r2SCAN+rVV10 with HSE06 band edges run on I4mm Pb2ZrTiO6(110) [perovskite (100)] on Fd-3m ZnGa2O4(100) finished: valence band step from ZnGa₂O₄ to Pb₂ZrTiO₆ = 1.98 eV
dielectric-dependent hybrid r2SCAN run on silver aluminum telluride AgAlTe₂ in I4̄2d finished: computed bandgap including spin-orbit coupling = 2.31 eV [experimental value: band gap 2.27 eV (300 K, room-temperature measurement quoted from Tell et al.)]